Relaxed structures from a DFT study of interstitial Ni in GeSe2 (I-42d)

They can include metastable forms and reference structures, such as a clean host or a free molecule. Learned potentials proposed many of the starting structures, and made any amorphous part.

A periodic cell (Ge16NiSe32, charge +2, atomic moments summing to 1.8 μB), relaxed in r2SCAN+rVV10 with forces of up to 0.14 eV/Å left:
49
Lattice="-11.5864 0 0 0 -11.5864 0 -5.7932 -5.7932 9.6418" pbc="T T T"
Ge -11.51 -5.779 0.077
Ge -5.792 -0.094 0.079
Ni -2.746 -3.044 0.711
Se -4.365 -10.189 1.225
Se -10.027 -10.134 1.178
Se -7.308 -7.298 1.219
Se -1.367 -7.256 1.216
Se -9.994 -4.347 1.214
Se -7.333 -1.512 1.183
Se -1.192 -1.294 1.33
Se -4.557 -4.53 1.412
Ge -11.506 -8.722 2.4
Ge -5.821 -8.735 2.414
Ge -11.379 -2.898 2.441
Ge -5.94 -2.875 2.503
Se -13.281 -4.198 3.117
Se -4.399 -12.995 3.537
Se -12.988 -10.152 3.572
Se -7.237 -10.181 3.647
Se -10.086 -7.289 3.637
Se -4.347 -7.291 3.58
Se -10.102 -13.08 3.81
Se -7.248 -4.345 3.791
Ge -2.944 -2.86 4.729
Ge -14.43 -8.694 4.758
Ge -8.665 -8.733 4.854
Ge -8.684 -14.529 5.037
Se -13.032 -13.084 5.946
Se -12.962 -7.204 5.888
Se -4.303 -10.134 5.957
Se -4.286 -4.359 5.96
Se -10.157 -10.13 6.073
Se -7.191 -7.316 6.063
Se -7.252 -13.024 6.196
Se -10.133 -4.444 6.173
Ge -14.487 -11.614 7.139
Ge -14.396 -5.809 7.132
Ge -8.749 -11.556 7.312
Ge -8.623 -5.903 7.296
Se -13.032 -10.185 8.343
Se -15.883 -7.236 8.317
Se -12.927 -16.038 8.406
Se -7.234 -15.945 8.434
Se -15.963 -12.991 8.388
Se -10.109 -13.044 8.53
Se -7.258 -10.065 8.568
Se -10.023 -7.397 8.605
Ge -17.218 -17.293 9.51
Ge -11.718 -11.683 9.585

A periodic cell (Ge16NiSe32, charge +4), relaxed in r2SCAN+rVV10:
49
Lattice="-11.5864 0 0 0 -11.5864 0 -5.7932 -5.7932 9.6418" pbc="T T T"
Ge -6.085 -5.931 0.063
Ge -11.17 -5.523 0.253
Se -1.32 -1.965 0.982
Se -10.222 -10.296 1.117
Se -4.444 -10.129 1.127
Se -7.503 -7.393 1.192
Se -1.317 -6.863 1.237
Se -7.199 -1.5 1.156
Se -4.489 -4.681 1.382
Se -9.697 -4.265 1.537
Ge -11.671 -8.824 2.287
Ge -5.958 -8.79 2.353
Ge -5.701 -2.722 2.47
Ge -11.346 -3.003 2.639
Se -4.038 -12.956 3.44
Se -13.182 -10.227 3.424
Se -10.249 -7.364 3.523
Se -7.345 -10.255 3.604
Se -4.527 -7.307 3.558
Se -10.093 -12.911 3.706
Se -12.9 -4.405 3.751
Se -7.037 -4.165 3.791
Ge -3.002 -8.746 4.685
Ge -14.39 -14.474 4.829
Ge -8.749 -8.739 4.755
Ge -8.619 -14.353 4.918
Se -4.388 -10.224 5.938
Se -13.099 -7.335 5.859
Se -7.314 -7.21 5.879
Se -4.325 -4.274 5.989
Se -12.983 -12.999 6.052
Se -10.252 -10.049 6.098
Se -10.125 -4.203 6.065
Se -7.232 -12.905 6.205
Ge -14.494 -5.843 7.078
Ge -14.467 -11.556 7.173
Ge -8.884 -11.573 7.196
Ge -8.766 -5.829 7.153
Se -15.941 -7.344 8.231
Se -13.081 -16.014 8.326
Se -10.194 -7.29 8.347
Se -7.312 -16.044 8.45
Se -16.013 -12.875 8.439
Se -13.038 -10.126 8.433
Se -10.033 -13.015 8.735
Se -7.046 -9.669 8.982
Ge -5.787 -5.926 9.44
Ni -8.616 -11.253 9.52
Ge -11.618 -5.822 9.546

A periodic cell (Ge16NiSe32), relaxed in r2SCAN+rVV10:
49
Lattice="-11.5864 0 0 0 -11.5864 0 -5.7932 -5.7932 9.6418" pbc="T T T"
Ge -5.705 -5.697 0.016
Ge -0.088 -0.097 0.021
Se -4.268 -10.13 1.133
Se -1.517 -7.233 1.126
Se -10.236 -10.196 1.184
Se -7.151 -7.202 1.156
Se -10.257 -4.296 1.238
Se -7.111 -1.486 1.228
Se -4.165 -4.324 1.313
Se -1.627 -1.481 1.305
Ge -11.631 -8.655 2.332
Ge -5.758 -8.724 2.331
Ge -11.681 -2.901 2.511
Ge -5.691 -2.884 2.5
Se -7.267 -10.162 3.462
Se -10.126 -7.226 3.47
Se -10.158 -13.05 3.636
Se -13.021 -10.088 3.611
Se -4.368 -7.285 3.613
Se -7.225 -4.331 3.605
Se -4.309 -13.022 3.767
Se -13.05 -4.364 3.775
Ge -8.683 -8.688 4.66
Ge -2.904 -8.687 4.829
Ge -8.678 -2.9 4.819
Ge -14.478 -14.486 4.975
Se -10.146 -10.092 5.882
Se -7.217 -7.253 5.85
Se -7.239 -13.005 5.993
Se -4.301 -10.173 6.037
Se -10.118 -4.357 6.021
Se -13.084 -7.233 6.054
Se -13.007 -13.054 6.161
Se -4.372 -4.329 6.155
Ge -8.689 -11.491 7.125
Ge -8.682 -5.898 7.124
Ge -14.44 -11.555 7.308
Ge -14.523 -5.82 7.309
Se -7.265 -9.966 8.326
Se -10.112 -7.425 8.328
Se -7.29 -16.06 8.4
Se -10.089 -12.914 8.39
Se -12.996 -16.013 8.476
Se -15.952 -12.956 8.485
Se -13.018 -10.07 8.501
Se -15.935 -7.303 8.51
Ge -5.881 -11.507 9.618
Ni -8.689 -8.697 9.629
Ge -11.478 -5.863 9.616

A periodic cell (Ge16NiSe32, atomic moments summing to 1.6 μB), relaxed in r2SCAN+rVV10 with forces of up to 0.11 eV/Å left:
49
Lattice="-11.5864 0 0 0 -11.5864 0 -5.7932 -5.7932 9.6418" pbc="T T T"
Ge -11.596 -5.768 0.034
Ge -5.779 -0.026 0
Ge -5.856 -5.83 0.054
Ge -11.497 -11.532 0.15
Se -9.96 -9.854 1.091
Se -7.354 -7.374 1.138
Se -4.36 -10.156 1.198
Se -1.431 -7.209 1.24
Se -10.183 -4.304 1.226
Se -7.195 -1.488 1.199
Se -1.614 -1.533 1.232
Se -4.281 -4.351 1.251
Ge -5.866 -8.738 2.379
Ge -11.488 -8.635 2.386
Ge -11.684 -2.931 2.447
Ge -5.743 -2.862 2.459
Se -12.975 -10.132 3.499
Se -4.366 -7.291 3.528
Se -10.178 -13.047 3.568
Se -7.217 -4.339 3.589
Se -4.35 -13.022 3.724
Se -7.239 -10.171 3.672
Se -10.143 -7.199 3.708
Se -13.037 -4.373 3.744
Ge -2.867 -8.712 4.713
Ge -8.68 -8.685 4.828
Ge -8.7 -2.894 4.773
Ge -14.485 -14.486 4.905
Se -13.051 -7.241 5.916
Se -7.281 -13.012 5.98
Se -10.17 -10.102 6.025
Se -4.302 -10.127 5.958
Se -7.195 -7.268 6.023
Se -10.09 -4.367 6.013
Se -13.025 -13.034 6.084
Se -4.353 -4.333 6.099
Ge -8.768 -11.603 7.196
Ge -14.466 -11.539 7.224
Ge -14.502 -5.861 7.212
Ge -8.586 -5.769 7.217
Se -12.978 -16.016 8.35
Se -10.134 -7.272 8.345
Se -15.984 -12.956 8.376
Se -7.247 -10.118 8.364
Se -7.215 -15.937 8.474
Se -10.12 -13.026 8.488
Se -13.047 -10.122 8.471
Se -15.907 -7.24 8.483
Ni -8.723 -8.742 9.595

A periodic cell (Ge16NiSe32, charge +1, atomic moments summing to 0.9 μB), relaxed in r2SCAN+rVV10:
49
Lattice="-11.5864 0 0 0 -11.5864 0 -5.7932 -5.7932 9.6418" pbc="T T T"
Ge -5.774 -11.58 0.017
Ge -11.589 -5.794 0.053
Se -10.176 -10.189 1.223
Se -4.323 -10.123 1.187
Se -7.216 -7.199 1.209
Se -1.464 -7.248 1.215
Se -4.293 -4.354 1.244
Se -10.153 -4.318 1.216
Se -7.205 -1.472 1.185
Se -1.49 -1.445 1.24
Ge -11.596 -8.698 2.411
Ge -5.797 -8.697 2.385
Ge -5.761 -2.848 2.449
Ge -11.596 -2.924 2.461
Se -10.143 -13.042 3.624
Se -4.312 -13.007 3.647
Se -13.031 -10.129 3.632
Se -7.259 -10.144 3.56
Se -10.132 -7.253 3.584
Se -4.359 -7.275 3.619
Se -7.203 -4.321 3.617
Se -13.051 -4.353 3.655
Ge -8.673 -14.476 4.816
Ge -8.68 -8.693 4.778
Ge -2.915 -8.704 4.831
Ge -14.477 -14.473 4.861
Se -7.238 -13.014 6.019
Se -4.345 -10.167 6.031
Se -10.147 -10.111 5.993
Se -7.212 -7.262 5.979
Se -13.065 -7.248 6.026
Se -10.123 -4.362 5.988
Se -4.345 -4.332 6.047
Se -13.029 -13.044 6.073
Ge -14.484 -11.592 7.249
Ge -8.719 -11.572 7.179
Ge -14.489 -5.79 7.234
Ge -8.653 -5.809 7.159
Se -12.995 -15.957 8.414
Se -7.274 -15.956 8.427
Se -15.962 -13.014 8.45
Se -10.11 -13.005 8.435
Se -13.043 -10.123 8.437
Se -7.228 -10.104 8.404
Se -10.142 -7.28 8.376
Se -15.927 -7.246 8.438
Ge -11.585 -11.57 9.609
Ni -8.68 -8.688 9.627
Ge -5.804 -5.797 9.603

A periodic cell (Ge16NiSe32, charge +3, atomic moments summing to 2.4 μB), relaxed in r2SCAN+rVV10:
49
Lattice="-11.5864 0 0 0 -11.5864 0 -5.7932 -5.7932 9.6418" pbc="T T T"
Ge -5.817 -11.528 0.085
Ge -11.56 -5.839 0.059
Se -10.239 -10.263 1.23
Se -4.3 -10.128 1.214
Se -1.479 -7.267 1.17
Se -7.144 -7.151 1.2
Se -10.172 -4.322 1.216
Se -7.21 -1.481 1.223
Se -4.243 -4.307 1.282
Se -1.565 -1.478 1.277
Ge -11.623 -8.701 2.4
Ge -5.745 -8.658 2.407
Ge -11.648 -2.98 2.483
Ge -5.75 -2.821 2.507
Se -7.219 -10.127 3.549
Se -10.13 -7.236 3.515
Se -10.174 -13.055 3.573
Se -13.035 -10.127 3.647
Se -4.332 -7.21 3.64
Se -7.187 -4.348 3.608
Se -4.288 -12.985 3.708
Se -13.078 -4.392 3.715
Ge -8.697 -8.682 4.72
Ge -14.482 -8.666 4.838
Ge -8.696 -2.911 4.77
Ge -14.474 -14.481 4.936
Se -7.244 -13.057 5.986
Se -4.318 -10.172 6.019
Se -10.138 -10.111 5.962
Se -7.25 -7.282 5.992
Se -10.147 -4.348 5.976
Se -12.999 -13.044 6.098
Se -13.061 -7.227 6.065
Se -4.363 -4.352 6.095
Ge -8.713 -11.586 7.123
Ge -8.676 -5.784 7.131
Ge -14.437 -11.566 7.271
Ge -14.518 -5.817 7.298
Se -7.132 -10.161 8.313
Se -10.239 -7.211 8.342
Se -7.276 -15.958 8.406
Se -10.081 -12.989 8.431
Se -13.01 -10.059 8.441
Se -13.04 -15.933 8.467
Se -15.898 -13.023 8.467
Se -15.948 -7.318 8.467
Ni -8.689 -8.697 9.438
Ge -11.537 -11.521 9.576
Ge -5.852 -5.851 9.577

A periodic cell (Ge16NiSe32, charge -1, atomic moments summing to 0.8 μB), relaxed in r2SCAN+rVV10:
49
Lattice="-11.5864 0 0 0 -11.5864 0 -5.7932 -5.7932 9.6418" pbc="T T T"
Ge -5.795 -5.745 0.097
Ge -11.539 -11.63 0.271
Se -9.993 -9.816 0.995
Se -4.308 -10.164 1.128
Se -7.293 -7.358 1.085
Se -1.468 -7.172 1.176
Se -10.304 -4.259 1.246
Se -7.113 -1.494 1.242
Se -4.174 -4.333 1.329
Se -1.789 -1.577 1.349
Ge -5.831 -8.766 2.308
Ge -11.493 -8.588 2.297
Ge -11.788 -2.905 2.519
Ge -5.69 -2.894 2.515
Se -12.949 -10.1 3.443
Se -4.365 -7.315 3.503
Se -10.196 -13.055 3.593
Se -7.257 -10.182 3.569
Se -10.139 -7.162 3.621
Se -7.246 -4.352 3.575
Se -4.377 -13.037 3.852
Se -13.039 -4.395 3.869
Ge -8.676 -8.67 4.721
Ge -2.839 -8.707 4.686
Ge -8.709 -2.907 4.781
Ge -14.498 -14.504 5.006
Se -10.17 -10.083 5.907
Se -4.264 -10.124 5.938
Se -7.183 -7.265 5.914
Se -13.053 -7.242 5.918
Se -7.283 -13.013 5.969
Se -10.078 -4.377 6.053
Se -13.029 -13.041 6.168
Se -4.371 -4.338 6.208
Ge -8.749 -11.529 7.137
Ge -8.592 -5.851 7.201
Ge -14.44 -11.489 7.271
Ge -14.525 -5.913 7.272
Se -7.285 -9.996 8.284
Se -10.103 -7.411 8.288
Se -12.959 -16.083 8.375
Se -15.977 -12.895 8.402
Se -10.12 -12.929 8.445
Se -7.194 -16.059 8.475
Se -13.037 -10.057 8.528
Se -15.884 -7.298 8.574
Ge -5.883 -11.476 9.602
Ni -8.736 -8.758 9.617
Ge -11.486 -5.901 9.594

A periodic cell (Ge16NiSe32, charge +2, atomic moments summing to 1.8 μB), relaxed in r2SCAN+rVV10 with forces of up to 0.19 eV/Å left:
49
Lattice="-11.5864 0 0 0 -11.5864 0 -5.7932 -5.7932 9.6418" pbc="T T T"
Ge -0.029 -11.605 0.035
Ge -11.62 -5.814 0.26
Se -4.377 -10.147 1.127
Se -7.212 -7.207 1.131
Se -4.363 -4.347 1.118
Se -7.284 -1.496 1.084
Se -10.145 -10.214 1.278
Se -1.495 -1.437 1.251
Se -1.472 -7.349 1.384
Se -10.168 -4.327 1.416
Ge -5.783 -8.695 2.334
Ge -5.867 -2.928 2.3
Ge -11.555 -8.792 2.522
Ge -11.665 -2.83 2.52
Se -4.387 -13.108 3.507
Se -7.259 -10.132 3.505
Se -4.317 -7.33 3.602
Se -7.359 -4.272 3.568
Se -10.183 -7.267 3.697
Se -13.031 -4.39 3.653
Se -10.262 -12.897 3.814
Se -13.016 -10.281 3.808
Ge -8.569 -8.626 4.745
Ge -3.066 -3.05 4.709
Ge -8.67 -14.406 4.9
Ge -2.984 -8.763 4.917
Ni -11.72 -11.511 5.641
Se -7.109 -13.012 6.01
Se -4.513 -10.185 6.049
Se -13.131 -7.273 6.042
Se -7.176 -7.241 6.034
Se -4.466 -4.41 6.017
Se -10.075 -4.334 6.045
Se -13.337 -13.251 6.185
Se -9.883 -10.009 6.236
Ge -14.568 -5.814 7.246
Ge -8.653 -5.805 7.241
Ge -8.507 -11.653 7.325
Ge -14.722 -11.63 7.29
Se -12.785 -10.342 7.913
Se -10.117 -13.103 8.289
Se -13.104 -15.951 8.419
Se -7.223 -15.942 8.449
Se -10.143 -7.235 8.403
Se -15.974 -7.261 8.48
Se -7.215 -10.189 8.632
Se -15.947 -13.032 8.696
Ge -11.515 -11.644 9.547
Ge -11.622 -5.808 9.577

A periodic cell (Ge16NiSe32, charge +2, atomic moments summing to 1.7 μB), relaxed in r2SCAN+rVV10:
49
Lattice="-11.5864 0 0 0 -11.5864 0 -5.7932 -5.7932 9.6418" pbc="T T T"
Ge -0.039 -5.755 0.05
Ge -5.765 -0.051 0.034
Ni -2.895 -2.923 0.17
Se -10.163 -10.164 1.176
Se -4.315 -10.162 1.167
Se -7.254 -7.25 1.157
Se -1.489 -7.235 1.18
Se -10.158 -4.311 1.201
Se -7.216 -1.501 1.194
Se -4.399 -4.442 1.28
Se -1.424 -1.383 1.283
Ge -5.801 -8.717 2.342
Ge -11.609 -8.688 2.365
Ge -11.586 -2.952 2.487
Ge -5.805 -2.859 2.498
Se -7.266 -10.152 3.522
Se -10.143 -7.242 3.533
Se -10.153 -13.057 3.633
Se -4.312 -13.029 3.641
Se -13.04 -10.133 3.577
Se -4.376 -7.281 3.576
Se -13.08 -4.367 3.633
Se -7.227 -4.345 3.647
Ge -8.696 -8.694 4.714
Ge -2.923 -8.708 4.781
Ge -8.7 -2.909 4.839
Ge -14.491 -14.495 4.881
Se -10.171 -10.114 5.926
Se -7.21 -7.284 5.926
Se -7.267 -13.018 6.029
Se -4.374 -10.161 5.968
Se -13.058 -7.27 5.976
Se -10.132 -4.403 6.008
Se -13.048 -13.057 6.08
Se -4.347 -4.351 6.079
Ge -8.769 -11.562 7.14
Ge -8.63 -5.847 7.135
Ge -14.514 -11.567 7.199
Ge -14.477 -5.836 7.212
Se -7.268 -10.055 8.341
Se -12.945 -16.028 8.386
Se -7.29 -15.965 8.404
Se -10.115 -13.019 8.415
Se -16.026 -12.95 8.408
Se -13.055 -10.127 8.4
Se -10.114 -7.35 8.357
Se -15.932 -7.268 8.424
Ge -11.65 -11.629 9.546
Ge -5.768 -5.766 9.55

A periodic cell (Ge16NiSe32, charge +2), relaxed in r2SCAN+rVV10:
49
Lattice="-11.5864 0 0 0 -11.5864 0 -5.7932 -5.7932 9.6418" pbc="T T T"
Ge -5.82 -11.563 0.033
Ge -11.562 -5.853 0.113
Se -4.316 -4.364 1.135
Se -1.475 -1.466 1.132
Se -10.185 -10.207 1.229
Se -4.346 -10.112 1.172
Se -1.483 -7.274 1.239
Se -7.249 -7.19 1.205
Se -10.125 -4.338 1.217
Se -7.244 -1.482 1.165
Ge -11.621 -8.735 2.428
Ge -5.825 -8.696 2.374
Ge -11.591 -2.954 2.437
Ge -5.761 -2.822 2.412
Se -7.278 -10.157 3.539
Se -10.163 -13.045 3.605
Se -4.295 -13.007 3.609
Se -13.061 -10.184 3.626
Se -10.152 -7.276 3.583
Se -4.389 -7.27 3.612
Se -13.074 -4.366 3.611
Se -7.164 -4.304 3.617
Ge -14.482 -14.484 4.839
Ge -8.678 -14.47 4.804
Ge -8.685 -8.706 4.771
Ge -2.955 -8.732 4.806
Se -10.121 -4.402 5.942
Se -7.247 -13.001 6.022
Se -4.398 -10.199 6.003
Se -10.162 -10.101 6.005
Se -13.077 -7.286 5.985
Se -7.209 -7.286 5.98
Se -4.357 -4.347 6.011
Se -13.05 -13.053 6.066
Ge -14.525 -11.613 7.228
Ge -8.75 -11.576 7.186
Ge -14.491 -5.802 7.184
Ge -8.641 -5.821 7.151
Se -12.984 -15.97 8.352
Se -7.291 -15.935 8.402
Se -15.999 -13.049 8.429
Se -10.124 -13.034 8.42
Se -13.081 -10.132 8.395
Se -10.135 -7.278 8.447
Se -15.923 -7.25 8.406
Se -7.227 -10.132 8.495
Ge -11.641 -11.607 9.544
Ge -5.782 -5.762 9.537
Ni -8.673 -8.706 9.614

A periodic cell (Ge32NiSe64, charge +2, atomic moments summing to 1.7 μB), relaxed in r2SCAN+rVV10:
97
Lattice="0 -11.5864 -9.6418 -11.5864 0 -9.6418 11.5864 0 -9.6418" pbc="T T T"
Se -1.39 -10.102 -25.234
Ge 2.899 -8.686 -24.084
Se -4.325 -10.113 -22.887
Se -1.464 -7.18 -22.897
Se 1.474 -10.112 -22.833
Ge -2.895 -11.565 -21.672
Ge 2.886 -5.784 -21.674
Se 4.473 -10.211 -20.506
Se -7.26 -10.143 -20.485
Se -1.431 -10.135 -20.483
Se -4.294 -7.23 -20.472
Se 1.324 -7.159 -20.508
Se -1.484 -4.257 -20.514
Ge -5.797 -11.575 -19.289
Ge 0.01 -11.574 -19.27
Ge 5.792 -5.801 -19.271
Ge -0.028 -5.748 -19.193
Ni -2.895 -2.893 -19.05
Se -4.358 -10.108 -18.101
Se 1.443 -10.099 -18.088
Se 4.357 -7.271 -18.085
Se 1.445 -4.27 -18.087
Se -10.141 -10.17 -18.045
Se 7.265 -10.167 -18.032
Se -7.233 -7.198 -18.043
Se -1.469 -7.203 -18.03
Se -4.397 -4.428 -17.976
Se -1.395 -1.357 -17.975
Ge -5.799 -8.7 -16.867
Ge 0.005 -8.675 -16.859
Ge 5.792 -8.698 -16.857
Ge -5.826 -2.87 -16.763
Ge 0.037 -2.917 -16.766
Se -7.263 -10.127 -15.673
Se -1.462 -10.131 -15.702
Se 4.349 -10.136 -15.658
Se -10.118 -7.246 -15.668
Se 1.445 -7.238 -15.655
Se 7.257 -7.242 -15.696
Se -1.483 -4.335 -15.652
Se 4.331 -4.324 -15.694
Se -4.401 -7.271 -15.589
Se -7.241 -4.353 -15.61
Se -4.309 -1.449 -15.649
Se 1.449 -1.436 -15.607
Ge -2.89 -8.711 -14.457
Ge 2.899 -8.687 -14.47
Ge 8.688 -8.664 -14.455
Ge -8.708 -2.89 -14.436
Ge -2.895 -2.894 -14.384
Ge 2.923 -2.897 -14.437
Se -4.325 -10.193 -13.254
Se 1.455 -10.142 -13.281
Se -1.464 -7.258 -13.252
Se 4.341 -7.228 -13.282
Se -10.147 -4.371 -13.273
Se 7.213 -4.294 -13.302
Se 4.36 -1.412 -13.276
Se -7.26 -7.258 -13.198
Se -4.343 -4.357 -13.228
Se 1.455 -4.307 -13.23
Se -7.242 -1.476 -13.232
Se -1.446 -1.429 -13.232
Ge 2.909 -11.572 -12.081
Ge 2.887 -5.801 -12.079
Ge 8.621 -5.758 -12.109
Ge -2.893 -5.81 -12.031
Ge 2.914 -0.005 -12.028
Se 4.353 -4.348 -10.883
Se 7.28 -1.53 -10.877
Se -10.146 -1.437 -10.885
Se -1.498 -10.145 -10.827
Se -4.359 -7.241 -10.846
Se 1.467 -7.233 -10.848
Se -7.268 -4.359 -10.806
Se -1.447 -4.361 -10.842
Se -4.344 -1.426 -10.844
Se 1.477 -1.43 -10.809
Ge 0.05 -11.534 -9.713
Ge 5.748 -5.837 -9.716
Ge 0.008 -5.799 -9.649
Ge 5.827 -0.04 -9.553
Se -1.432 -7.261 -8.457
Se 1.454 -4.362 -8.442
Se -4.353 -4.342 -8.447
Se 4.355 -1.512 -8.439
Se -7.242 -1.422 -8.437
Se -1.434 -1.443 -8.444
Ge -5.801 -2.89 -7.262
Ge 0.013 -2.898 -7.262
Ge 0.009 -8.674 -7.225
Se -1.438 -4.342 -6.065
Se -4.351 -1.447 -6.061
Se 1.466 -1.465 -6.048
Ge -2.894 -2.895 -4.896
Se -1.416 -1.492 -3.666
Ge -2.822 -0.029 -2.469

A periodic cell (Ge32NiSe64), relaxed in r2SCAN+rVV10:
97
Lattice="0 -11.5864 -9.6418 -11.5864 0 -9.6418 11.5864 0 -9.6418" pbc="T T T"
Ge 0.003 -8.726 -26.525
Se -1.438 -10.134 -25.28
Se -4.336 -10.099 -22.87
Se 1.468 -10.126 -22.882
Se -1.448 -7.2 -22.949
Ge -2.9 -11.551 -21.666
Ge 2.926 -11.576 -21.7
Ge 2.862 -5.805 -21.7
Se -1.481 -4.183 -20.593
Se 4.428 -10.192 -20.501
Se -7.301 -10.138 -20.486
Se -1.434 -10.121 -20.479
Se 1.361 -7.188 -20.499
Se -4.293 -7.141 -20.507
Ge -5.83 -11.557 -19.286
Ge 0.031 -11.555 -19.288
Ge 5.758 -5.824 -19.286
Ge -5.71 -5.704 -19.268
Ge -0.086 -5.718 -19.305
Ge -0.088 -0.092 -19.266
Se -10.203 -10.236 -18.076
Se 7.265 -10.179 -18.071
Se -4.374 -10.103 -18.106
Se 1.453 -10.088 -18.088
Se 4.336 -7.289 -18.082
Se -1.473 -7.197 -18.07
Se -7.179 -7.144 -18.075
Se 1.349 -4.293 -18.073
Se -4.183 -4.308 -17.98
Se -1.619 -1.486 -17.978
Ge -5.803 -8.66 -16.883
Ge 5.791 -8.736 -16.889
Ge -0.004 -8.645 -16.89
Ge -5.724 -2.886 -16.795
Ge -0.078 -2.908 -16.791
Se -7.26 -10.112 -15.706
Se -1.451 -10.103 -15.706
Se 4.331 -10.146 -15.665
Se -10.132 -7.266 -15.708
Se 7.238 -7.278 -15.704
Se 1.45 -7.232 -15.663
Se 4.305 -4.336 -15.703
Se -4.363 -7.252 -15.639
Se -7.209 -4.337 -15.635
Se 1.405 -1.456 -15.627
Se -1.463 -4.363 -15.535
Se -4.339 -1.435 -15.534
Ge -8.694 -8.687 -14.471
Ge -2.905 -8.704 -14.462
Ge 2.892 -8.688 -14.464
Ge 8.694 -8.677 -14.463
Ge 2.886 -2.893 -14.464
Ge -2.901 -2.899 -14.349
Se 7.224 -4.331 -13.392
Se -4.349 -10.183 -13.307
Se 1.432 -10.127 -13.266
Se 4.355 -7.251 -13.268
Se -10.137 -4.363 -13.298
Se 4.34 -1.429 -13.298
Se -1.46 -7.281 -13.23
Se -7.265 -7.247 -13.246
Se -4.351 -4.362 -13.182
Se 1.485 -4.343 -13.22
Se -7.283 -1.45 -13.226
Se -1.45 -1.436 -13.184
Ge 8.685 -5.718 -12.145
Ge -2.901 -5.835 -12.024
Ge 2.945 -5.793 -12.04
Se 7.269 -1.612 -10.952
Se -1.505 -10.242 -10.862
Se 4.39 -4.322 -10.861
Se -10.193 -1.473 -10.865
Se -4.372 -7.263 -10.839
Se 1.498 -7.245 -10.844
Se -7.283 -4.377 -10.834
Se -1.444 -4.396 -10.831
Se -4.36 -1.399 -10.83
Se 1.482 -1.417 -10.838
Ni 8.688 -2.897 -9.656
Ge 5.878 -0.072 -9.664
Ge 0.027 -5.826 -9.646
Se -1.424 -7.28 -8.462
Se -4.393 -4.354 -8.466
Se 1.465 -4.361 -8.461
Se -7.266 -1.431 -8.453
Se -1.408 -1.437 -8.469
Se 4.439 -1.495 -8.432
Ge -5.834 -2.9 -7.271
Ge 0.031 -2.895 -7.276
Se -1.444 -4.346 -6.123
Se -4.361 -1.453 -6.111
Se 1.48 -1.459 -6.068
Ge -2.897 -2.9 -4.939
Ge 2.9 -2.899 -4.827
Se -1.436 -1.458 -3.757
Ge -2.895 -0.078 -2.503
Ge 2.841 -0.004 -2.402

A periodic cell (Ge32NiSe64, charge +1, atomic moments summing to 0.9 μB), relaxed in r2SCAN+rVV10:
97
Lattice="0 -11.5864 -9.6418 -11.5864 0 -9.6418 11.5864 0 -9.6418" pbc="T T T"
Se -1.429 -10.111 -25.288
Ge -2.894 -8.681 -24.095
Se -4.335 -10.116 -22.882
Se 1.461 -10.119 -22.887
Se -1.449 -7.212 -22.909
Ge -2.892 -11.571 -21.687
Ge 2.902 -11.574 -21.693
Ge 2.9 -5.798 -21.693
Se 4.386 -10.152 -20.499
Se -7.253 -10.138 -20.488
Se -1.438 -10.14 -20.486
Se -4.31 -7.214 -20.485
Se 1.416 -7.218 -20.496
Se -1.423 -4.306 -20.532
Ge -5.798 -11.575 -19.288
Ge 0.012 -11.574 -19.279
Ge 5.79 -5.797 -19.28
Ge 5.804 -11.573 -19.248
Ge 0.004 -5.792 -19.245
Se -10.161 -10.179 -18.076
Se -4.358 -10.113 -18.099
Se 1.451 -10.123 -18.078
Se 7.253 -10.142 -18.056
Se -7.212 -7.185 -18.073
Se -1.446 -7.222 -18.05
Se 4.35 -7.245 -18.077
Se 1.434 -4.308 -18.085
Se -4.301 -4.354 -18.041
Se -1.482 -1.425 -18.039
Ge -5.797 -8.68 -16.883
Ge 0.01 -8.688 -16.867
Ge 5.793 -8.683 -16.869
Ge -5.77 -2.856 -16.834
Ge -0.013 -2.924 -16.832
Se -7.257 -10.119 -15.695
Se -1.456 -10.122 -15.682
Se 4.355 -10.124 -15.664
Se 7.254 -7.25 -15.676
Se -10.126 -7.248 -15.692
Se 1.448 -7.246 -15.661
Se -7.21 -4.324 -15.667
Se 4.334 -4.333 -15.682
Se 1.426 -1.456 -15.661
Se -4.361 -7.258 -15.646
Se -1.471 -4.351 -15.642
Se -4.317 -1.425 -15.64
Ge -8.69 -8.682 -14.468
Ge -2.888 -8.686 -14.459
Ge 2.902 -8.687 -14.465
Ge 2.9 -2.892 -14.467
Ge -2.891 -2.886 -14.424
Se -4.329 -10.157 -13.27
Se 1.461 -10.14 -13.267
Se -7.247 -7.247 -13.252
Se 4.343 -7.232 -13.271
Se -10.11 -4.359 -13.285
Se 7.237 -4.315 -13.285
Se 4.33 -1.419 -13.287
Se -1.447 -7.248 -13.249
Se -4.336 -4.343 -13.246
Se 1.467 -4.328 -13.246
Se -7.249 -1.454 -13.248
Se -1.445 -1.433 -13.245
Ge 2.9 -11.58 -12.059
Ge -2.894 -5.8 -12.05
Ge 2.902 -5.795 -12.061
Ge 8.667 -5.775 -12.098
Se -4.352 -7.23 -10.853
Se 1.463 -7.234 -10.852
Se 4.361 -4.334 -10.879
Se -10.151 -1.451 -10.88
Se 7.224 -1.479 -10.893
Se -1.476 -10.152 -10.849
Se -7.258 -4.359 -10.832
Se -1.445 -4.363 -10.848
Se -4.344 -1.421 -10.847
Se 1.47 -1.426 -10.835
Ge 0.012 -5.797 -9.65
Ge 5.799 -5.777 -9.685
Ni 8.698 -2.89 -9.653
Se -1.431 -7.256 -8.458
Se -4.36 -4.343 -8.442
Se 1.447 -4.347 -8.444
Se 4.372 -1.468 -8.444
Se -7.232 -1.436 -8.437
Se -1.423 -1.44 -8.437
Ge 0.007 -8.69 -7.242
Ge -5.799 -2.894 -7.24
Ge 0.014 -2.894 -7.24
Se -1.438 -4.34 -6.046
Se 1.465 -1.45 -6.041
Se -4.348 -1.447 -6.045
Ge -2.892 -2.893 -4.868
Ge 2.905 -2.888 -4.829
Se -1.432 -1.469 -3.648
Ge -2.863 -0.012 -2.459
Ge 0.002 -0.001 -0.046
